Computed values

BLYP predicts that BaIrNiCu [R3m] (+1.6% biaxial strain in the (0001) plane) has a volume of 23.3 Å³/atom.

r2SCAN+rVV10 predicts that Fr2Mn2BrCl5 [Amm2] (+1.6% uniaxial strain along [100]) (remark: not the ground state) has a volume of 29.7 Å³/atom.

TPSS predicts that fluorite-type PtGa2 [Fm-3m] has a volume of 17.6 Å³/atom. Experiment gives it a volume of 17.21 Å³/atom (diffraction).

LC-ωPBE gives Ga4P3Sb [Amm2] a volume of 21.3 Å³/atom.

HSE12s gives RbK2NaI4 [P2/m] a volume of 44.0 Å³/atom.

PET-OMat-S (machine-learned potential) gives Sc2CuAg2 [I4/mmm] a volume of 18.4 Å³/atom.

HSE gives Pb5C4Ge [I-4m2] a volume of 20.8 Å³/atom.

PET-OMAD-S (machine-learned potential) gives Li2PbGeS4 [I-42m] (-2.4% uniaxial strain along [001]) a volume of 20.1 Å³/atom.

r²SCAN predicts that V6RhSi [Pm-3] has a volume of 13.1 Å³/atom.

r2SCAN+D3(BJ) gives In2Ga2Te5S [Cm] a volume of 30.7 Å³/atom.

PBEsol+D3(BJ) predicts that NaLiMgTe2 [P3m1] has a volume of 25.8 Å³/atom.

GGA-PBEsol gives Hf4RhAu [P4/mmm] a volume of 19.0 Å³/atom.

optB88-vdW gives Ta4SnC2P [P-6m2] a volume of 14.8 Å³/atom.

LAK predicts that Ti2CP [P6_3/mmc] has a volume of 12.9 Å³/atom.

rVV10 predicts that Ta5NbS4 [Cmmm] has a volume of 18.2 Å³/atom.

GAM predicts that Cd2HgZn2S5 [R3m] has a volume of 24.7 Å³/atom.